{"formula": "La3Te4", "sg": "I-43d", "xc": "DFT-HSE06", "Debye temp. [K]": 189, "expt.": "Debye temperature = 205 K (calorimetric, low-temperature heat capacity)"}
{"formula": "tetragonal Na3SbS4", "xc": "r²SCAN+rVV10", "cohesive energy [eV per atom]": 3.26}
{"formula": "wurtzite BeO", "sg": "P6_3mc", "xc": "HSE06+D3", "orientation-averaged shear modulus G [GPa]": 171, "isotropic Young's modulus [GPa]": 413, "Poisson's ratio (polycrystalline average)": 0.209, "elastic stiffness c11 [GPa]": 479, "elastic stiffness c12 [GPa]": 136, "elastic stiffness c13 [GPa]": 95.0, "expt.": "shear modulus = 162 GPa (bromellite, 298 K), Young's modulus = 310 GPa (wurtzite, ceramic, 298 K), Poisson's ratio = 0.26 (ceramic), C11 = 460.6 GPa (wurtzite, single crystal, 298 K, adiabatic), C12 = 126.5 GPa (single crystal, 300 K), C13 = 88 GPa (bromellite)"}
{"formula": "SrSn2Se4", "sg": "Fdd2", "xc": "LAK", "remark": "it relaxed far from the starting structure", "average volume per atom [Å3/atom]": 33, "expt.": "volume = 28.99 Å³/atom (293 K, diffraction)"}
{"formula": "A15 Nb3Sn", "sg": "Pm-3n", "xc": "DFT (LDA)", "unit-cell parameter a [Å]": 5.221, "expt.": "a = 5.289 Å (beta-W type, polycrystal, X-ray diffraction)"}
{"formula": "Li2Mo2O5(SeO3)2", "sg": "Pmn21", "case": "on the r2SCAN structure", "xc": "mTASK", "calculated E_gap [eV]": 3.1}
{"formula": "HfAu3", "sg": "Pmmn", "xc": "revPBE+D3", "enthalpy of formation [eV per atom]": -0.5}
{"formula": "CaFeSi2O6", "sg": "C2/c", "xc": "r²SCANh", "bulk modulus K [GPa]": 120, "expt.": "bulk modulus = 120 GPa (hedenbergite, single crystal, 298 K, adiabatic)"}
{"formula": "BaEu2ZnO5", "sg": "Pnma", "xc": "r²SCAN+D4", "unit-cell parameter a [Å]": 12.496, "b [Å]": 5.765, "lattice constant c [Å]": 7.178, "expt.": "a = 7.179, b = 12.536, c = 5.791 Å (orthorhombic green phase (BaY2CuO5 type), (Pbnm setting, x-ray powder Rietveld refinement, on the paper's own axes)"}
{"formula": "Ag7PbP3S12", "sg": "P2_1/c", "xc": "optB88-vdW", "calculated direct band gap [eV]": 1.61}
{"formula": "BaHgSe2", "sg": "Pmc2_1", "xc": "vdW-DF2", "average volume per atom [Å3/atom]": 35, "expt.": "volume = 30.76 Å³/atom (153 K, diffraction)"}
{"formula": "GaP", "xc": "DFT-r2SCAN", "orientation-averaged shear modulus G [GPa]": 57.8, "Poisson's ratio (polycrystalline average)": 0.228, "elastic stiffness c11 [GPa]": 141, "elastic stiffness c12 [GPa]": 60.0, "elastic stiffness c13 [GPa]": 60.0, "elastic stiffness c33 [GPa]": 141, "expt.": "shear modulus = 56.5 GPa, Poisson's ratio = 0.31 (single crystal), C11 = 143.9 GPa (zinc blende), C12 = 63 GPa (cubic, single crystal, 298 K)"}
{"formula": "cubanite (CuFe2S3)", "xc": "optB88-vdW", "remark": "in its own antiferromagnetic order", "net magnetization [μ_B/atom]": 0.0}
{"formula": "orthorhombic K2SO4", "xc": "r²SCAN+D3", "unit-cell parameter a [Å]": 7.405, "b [Å]": 5.688, "lattice constant c [Å]": 9.954, "expt.": "a = 7.451, b = 5.75, c = 10.04 Å (200 K, diffraction, on the paper's own axes)"}
{"formula": "Heusler Co2MnGe", "xc": "DFT-r2SCAN", "enthalpy of formation [eV per atom]": -0.3, "expt.": "formation enthalpy = -127 kJ/mol (give or take 0.031, at 298 K, by direct synthesis calorimetry)"}
{"formula": "cubic LaH2", "xc": "revPBE", "enthalpy of formation [eV per atom]": -0.6, "expt.": "formation enthalpy = -208 kJ/mol (roughly)"}